Mg2Ag3In in Cmmm / LDA / theoretical band gap 0.00 eV
TiV4Pt5 (110) in P4/mmm, 3.8 Å film / HSE06 / theoretical band gap 0.00 eV
GaAl2N3 (100) in I-4m2, 4.7 Å film / HISS / theoretical band gap 3.35 eV [experiment: GaAl2N3 (alloy, P63mc): band gap = 4.87 eV (film, optical transmittance and reflectance)]
TiTa8 in I4/mmm / HSEsol / theoretical band gap 0.00 eV
Cd5S2SeTe2 (010) in Cm, 6.5 Å film / HSE06 / theoretical band gap 2.34 eV
Pd5Ni7 (100) in C2/m, 5.8 Å film / PBEsol+DMFT / theoretical band gap 0.00 eV
MnFe2Ni in P4mm, (110) surface, 5.2 Å film / HISS / theoretical band gap 0.00 eV
hafnium monoboride (001) in Cmcm, 6.4 Å film / HISS / theoretical band gap 0.00 eV [experiment: bulk HfB (cubic, Fm-3m): band gap = 0 eV (a metal, no gap)]
Mg2SeI2 in R-3m, nanosheet, 3 layers / HSE06+D3 / theoretical band gap 3.50 eV
TaWS3Se in Pm, sheet, 3 layers / vdW-DF2 / theoretical band gap 0.00 eV
BeZn2Te3 in Imm2 / HSE12 / theoretical band gap 3.04 eV
Pd6SeS in Amm2 / PBEsol / theoretical band gap 0.00 eV
Cu2HfP2 in P-3m1 / HSE06 / theoretical band gap 0.00 eV
FeGeOSe in Pca21, nanosheet, 1 layer / rVV10 (remark: not the ground state) / theoretical band gap 0.00 eV
BaCa (100) in P4/nmm, 9.3 Å film / HSE06 / theoretical band gap 0.00 eV
Hf4CN (100) in I41md, 11.3 Å film / HSE06 / theoretical band gap 0.00 eV